Compound	Symmetry	measured	Theory	Result
ordered CdSe₀.₆Te₀.₄	Imm2	CdSe0.6Te0.4 (hexagonal, P63mc): band gap = 1.55 eV (film, optical absorption)	HSE06	theoretical band gap 1.30 eV
BGa₃LuY₃	Cm	-	MACE-MPA-0 (machine-learned potential)	shear modulus (Hill average) 34.55 GPa; Young's modulus (Hill average) 87.21 GPa; highest zone-centre vibration of the computed cell 334.8 cm⁻¹; Poisson's ratio (Hill average) 0.262; longitudinal speed of sound in a polycrystal 4.147 km/s; transverse speed of sound in a polycrystal 2.354 km/s
Pd6Ge2S	P-62m	-	HSE06	density of states within about 0.2 eV of the Fermi level 0.283 states/eV per atom
CsIO₃	R3m	band gap = 4.2 eV (powder)	rMGGAC	theoretical smallest direct gap 3.993 eV